Computed values

r²SCAN run on AlAu₄Ti₃ (I4/mmm) (remark: doubtful: it includes the strain energy of another functional's geometry) finished: heat of formation = -0.46 eV/atom
GGA-PBEsol run on Ti6CoSe2 (P31m), neutral Ti vacancy (11-fold site), 27-atom cell, from the pure elements finished: E_f = 1.90 eV
r²SCAN+rVV10 run on Pd₂YSi(10-10) (P6₃/mmc), 3.7 Å film finished: E_vac − EF = 3.54 eV
PBEsol+DMFT run on Bi₂Ti₂Sr₂OF₂ (Fmmm) finished: largest paramagnetic-state d-shell local moment at long times = 0.312 Bohr magnetons, maximum short-time (τ = 0) d-shell moment = 1.520 Bohr magnetons
r²SCAN run on Al (I4/mmm) finished: cell length a = 2.824 Å, c lattice constant = 3.991 Å
r²SCAN run on NaAlSi (P4/nmm) finished: cell length a = 4.106 Å, c lattice constant = 7.304 Å; vs lab value: a = 4.135, c = 7.379 Å (diffraction)
r²SCAN run on CaY2Au2CuIn3 (Amm2) finished: electronic density of states near the Fermi level (within about 0.2 eV) = 0.375 states/eV per atom
r²SCAN+rVV10 run on HgInCl (I4/mmm), Pb substituting for In, 1 in 10 finished: cell length a = 4.327 Å, c lattice constant = 17.63 Å, average distance from the dopant site to its 9 nearest neighbors = 3.161 Å, relative change in mean atomic volume = 0.039 %
PBEsol+DMFT run on CuBeSeTe (Cc) finished: largest paramagnetic-state d-shell local moment at long times = 0.018 Bohr magnetons, maximum short-time (τ = 0) d-shell moment = 0.367 Bohr magnetons, quasiparticle mass enhancement factor m*/mb = 1.004
r²SCAN run on Ag₆Ba₂As₅ (I4/mmm), neutral vacant Ag site (Va_Ag) (4-fold site), 26-atom cell, from the pure elements finished: E_f = 0.17 eV
vdW-DF3-opt1 run on Ag₄Pd₃(100) (Immm), 7.0 Å film finished: E_vac − EF = 4.84 eV
LDA run on GaIn₇As₈ (I-4m2), substitutional P on the As site (P_As) (next to 4 In), 1 in 16 finished: calculated energy gap between occupied and unoccupied states = 0.000 eV
r²SCAN+SOC run on AlRh₂Ti (I4/mmm), neutral Ti-on-Al antisite defect (Ti_Al), 32-atom cell finished: electronic density of states near the Fermi level (within about 0.4 eV) = 0.532 states/eV per atom
r²SCAN+rVV10 run on SnHfMg₄O₈ (F-43m) finished: calculated widest band gap in the vicinity of the Fermi level = 3.295 eV, calculated energy gap between occupied and unoccupied states = 3.295 eV
HSEsol+SOC run on Zn₄Ba₃Ge₂ (C2/m), neutral B interstitial (Bᵢ), 27-atom cell finished: electronic density of states near the Fermi level (within about 0.4 eV) = 0.422 states/eV per atom
PET-OMat-S (machine-learned potential) run on LaScC (Pmmn), (010) surface, 9.2 Å film finished: surface energy σ = 0.58 J m-2
SevenNet-0 (machine-learned potential) run on VHf₂C₃(110) (I4/mmm), 9.0 Å film finished: surface energy σ = 1.28 J m-2
HISS+SOC run on HgSnBi2 (Fm-3m), (110) surface, 13.5 Å film finished: calculated electronic band gap = 0.00 eV
GGA-PBEsol run on AuV₈Ta₃ (P3m1), neutral vacant Ta site (Va_Ta) (next to 4 Ta and 12 V), 36-atom cell, from the pure elements finished: E_f = 5.82 eV
GGA-PBEsol run on Zn₄HgS₃Se₂(100) (Imm2), 7.9 Å film finished: valence band maximum below the vacuum level = 5.65 eV
GGA-PBEsol run on Rb2TiSb2 (Ibam) finished: heat of formation = -0.41 eV/atom
r²SCAN run on PtPd3Bi8 (R-3), (0001) surface, 7.8 Å film finished: surface energy σ = 0.73 J m-2
r²SCAN+rVV10 run on InGaTe2, sheet (remark: doubtful) finished: conduction band minimum below the vacuum level = 3.99 eV
HSE run on NiCo₂Rh(11-20) (P3m1), 7.7 Å film finished: E_vac − EF = 4.20 eV
GGA-PBEsol run on SnAgBaNaS₄ (I-4), neutral vacant Sn site (Va_Sn), 32-atom cell, from the pure elements finished: E_f = 4.91 eV
GGA-PBEsol run on GeSi₃(110) (I-42d), 11.6 Å film, hydrogen-capped finished: calculated lowest direct band-gap energy E_dir = 0.851 eV
GGA-PBEsol run on CsCl-type uranium arsenide(110), 9.8 Å film finished: calculated electronic band gap = 0.00 eV; vs lab value: bulk UAs (Fm-3m): band gap 0 eV (a metal, no gap)
r²SCAN run on Ru3CoAl4 (I4/mmm), (100) surface, 6.2 Å film finished: surface energy σ = 2.37 J m-2
r²SCAN run on MgTlO6I (P312) finished: cell length a = 5.179 Å, c lattice constant = 4.688 Å, mass per unit volume = 6.885 g/cm3, average nearest-neighbour interatomic distance = 1.943 Å, minimum interatomic distance = 1.881 Å
PET-MAD-S 1.6 (machine-learned potential) run on HgBe₂CdTe₄ (I-42m) finished: heat of formation = -0.40 eV/atom
rev-vdW-DF2 run on PdCo₂Ti₂(101) (P4/mbm), 9.3 Å film finished: E_vac − EF = 4.12 eV
GGA-PBEsol run on AgMgF₄(001) (P2₁/c), 10.8 Å film finished: electronic density of states near the Fermi level (within about 0.2 eV) = 0.633 states/eV per atom